Computed values

With HSE, we obtain for ordered Cd$_{0.4}$Zn$_{0.6}$S$_{0.4}$Te$_{0.6}$ (Cm) a computed band gap of 0.95 eV.
With r²SCAN, we obtain for the (10-10) facet of Nb$_{2}$Ru$_{3}$Ti (P-3m1) (15.2-Å-thick slab) (remark: doubtful: the cells may differ in a second way, such as a distortion that only some of them made, so their differences needn't come from the stated change) a density of states within about 0.2 eV of the Fermi level of 0.706 states/eV per atom.
Calculations on the point defect Sn$_{i}^{×}$ in Pt$_{2}$S$_{8}$SnTi (P3m1) (supercell size: 36 atoms) with r2SCAN+rVV10 yield a largest shift of a host atom of 0.555 Å.
Calculations on the point defect V$_{Cu}^{×}$ (site 5 of 6) in Cu$_{3}$Pt$_{2}$ (Pm) (supercell size: 30 atoms) with r²SCAN yield a mean outward shift of the defect site's first shell of neighbours of -0.025 Å and a largest shift of a host atom of 0.044 Å.
Calculations on In6HgTe4 (P-1) with r²SCAN yield an energy of formation of -0.24 eV per atom.
With HSE, we obtain for the (010) facet of CGe$_{6}$Si (Cm) (9.4-Å-thick slab) a computed band gap of 0.40 eV.
Experiment gives undoped Ta2O5 (phase not stated) a band gap of 3.85 eV (crystalline). With HLE17, we obtain for the point defect Te$_{Ta}$ in B-tantalum(V) oxide (1 in every 8 substituted) (remark: doubtful) a computed widest gap near the Fermi level of 1.507 eV.
Calculations on a slab cut parallel to the (110) plane of Ba$_{3}$Ge$_{4}$Pd$_{2}$ (approximately 8 Å thick, indexed in the unit cell of the ordered structure) with r²SCAN yield a work function of 3.09 eV.
Calculations on a neutral Se vacancy (next to 1 Hf and 2 Zr) in Hf3ZrS6Se2 (Pm) (24-atom cell) with r2SCAN+D3(BJ)-ATM (remark: doubtful: the moment doesn't fit the electron count, so bands are partly filled on this k-mesh) yield a net spin moment of the cell of 1.776 μB and a largest spin moment on one atom of 0.284 μB.
With GGA-PBEsol, we obtain for the point defect Hg$_{Cd}$ (site 4 of 4) in ordered Cd$_{0.8}$Zn$_{0.2}$S$_{0.8}$Se$_{0.2}$ (Imm2) (1 in every 12 substituted) a substitution energy of 0.91 eV.
Calculations on the point defect Pd$_{Cr}$ in bcc chromium metal (1 in every 32 substituted) with GGA-PBEsol (remark: doubtful) yield a density of states within about 0.4 eV of the Fermi level of 0.768 states/eV per atom, a spin polarisation near the Fermi level of 4.45 %, a net spin moment of the cell of 1.481 μB and a largest spin moment on one atom of 0.526 μB.
With LDA, we obtain for the (11-20) facet of C$_{2}$CsPtRb (P3m1) (11.0-Å-thick slab) an electron affinity of 1.42 eV.
With PBEsol+D3(BJ), we obtain for ordered CdTe$_{0.25}$S$_{0.5}$Se$_{0.25}$ (Cm) a hole mass (harmonic mean over directions) of 0.241 m_e and an energy of mixing from Cd4S3Se and Cd4Te3Se in the Cm structure of 18.85 meV/atom.
With PET-OMat-S (machine-learned potential), we obtain for the point defect Ni$_{Pt}^{×}$ in Cu$_{6}$NiPt (C2/m) (32-atom simulation cell, with respect to the elemental phases) a defect formation energy of 0.58 eV.
Calculations on Ag$_{3}$Ba$_{3}$Ca$_{2}$Pd$_{3}$Sr (C2) with LDA yield a density of states within about 0.4 eV of the Fermi level of 0.507 states/eV per atom.
Calculations on the point defect Va$_{C}^{×}$ (site 2 of 2) in Al$_{2}$C$_{3}$V$_{5}$ (R-3m) (40-atom simulation cell, with respect to the elemental phases) with r²SCAN yield a defect formation energy of 1.61 eV.
In experiments on SnSe2 (P-3m1), the volume is 25.74 Å³/atom (diffraction). With rev-vdW-DF2, we obtain for tin(IV) selenide (C2/m) a volume of 26.2 Å³ per atom.
With SCAN+rVV10, we obtain for the (010) facet of Ir$_{2}$Ta (Cmmm) (6.0-Å-thick slab) a work function of 5.24 eV.
With GGA-PBEsol, we obtain for the point defect V$_{Hf}^{×}$ in Fe$_{9}$Hf$_{2}$Sc (R-3m) (supercell size: 36 atoms) (remark: doubtful: it relaxed to a cell whose proportions differ from the given one's by over 8%) a density of states within about 0.4 eV of the Fermi level of 1.033 states/eV per atom, a spin polarisation near the Fermi level of -3.87 %, a net spin moment of the cell of 39.36 μB and a largest spin moment on one atom of 1.893 μB.
With r²SCAN, we obtain for the (110) surface of Sc5IrIn4 (P4/mmm) (4.5 Å film) a largest spin moment on one atom of 0.000 μB.
With HSE, we obtain for the (10-10) facet of Ca$_{2}$Ga$_{6}$La (P6/mmm) (6.4-Å-thick slab) a work function of 3.98 eV.
Calculations on W substituting for Sc in ScGaAl (P-6m2) (1 in 12) with r2SCAN+SOC yield a density of states within about 0.4 eV of the Fermi level of 0.346 states/eV per atom.
Calculations on the point defect P$_{Se}$ in ordered Mg$_{0.25}$Cd$_{0.75}$S$_{0.5}$Se$_{0.5}$ (Amm2) (1 in every 8 substituted) with HSE yield a computed widest gap near the Fermi level of 1.710 eV and a computed gap between filled and empty levels of 0.000 eV.
Calculations on the point defect Cd$_{In}$ in indium(I) selenide (P6$_{3}$/mmc) (1 in every 16 substituted) with r2SCAN+SOC yield a density of states within about 0.4 eV of the Fermi level of 0.212 states/eV per atom.